Formula  Space group  Case  Method  Volume [Å³ per atom]  expt.
Ti  Fm-3m  -  EAM (force field)  17.9  Ti (P63/mmc): volume 17.66 Å³/atom (diffraction)
ordered Ga0.5Al0.5As  P-4m2  -  LDA  22.4  -
Al1 Ga2 N3  P3m1  -  LDA  10.8  -
D022-TiGa3  I4/mmm  -  PET-OMAD-S (machine-learned potential)  15.2  volume 15.75 Å³/atom (diffraction)
half-Heusler TiPtGe  -  P = 3 GPa  LDA  16.6  -
rock-salt lithium chloride  -  P = 2 GPa  PET-MAD-S 1.6+D3(BJ) (machine-learned potential)  15.5  LiCl (Fm-3m) at ambient pressure: volume 17.00 Å³/atom (diffraction)
As1 Nb1 Si1  P4/nmm  P = 4 GPa  r2SCAN  15.8  As1 Nb1 Si1 (P4/nmm) at ambient pressure: volume 16.04 Å³/atom (diffraction)
HfWVC3  P3m1  -  r2SCAN  10.5  -
LiRuAl2  Fm-3m  -  PET-OMAD-S (machine-learned potential)  13.3  -
L21 ScPd2Ga  -  -  vdW-DF2  17.9  volume 15.97 Å³/atom (diffraction)
ordered ZnS0.5Te0.5  P-4m2  -  PBEsol  23.3  -
Ti2AlN MAX phase  -  (0001) in-plane biaxial strain of +1%  CHGNet 0.3.0 (machine-learned potential)  13.4  -
Be  P63/mmc  -  PBEsol  7.8  volume 8.11 Å³/atom (diffraction)
InTe  Fm-3m  at 6 GPa  PW91  27.6  InTe (Fm-3m) at ambient pressure: volume 29.22 Å³/atom (diffraction)
rock-salt YN  Fm-3m  -  LDA  13.9  volume 14.50 Å³/atom (diffraction)
lutetium oxyfluoride  R-3m  -  PBEsol  12.3  -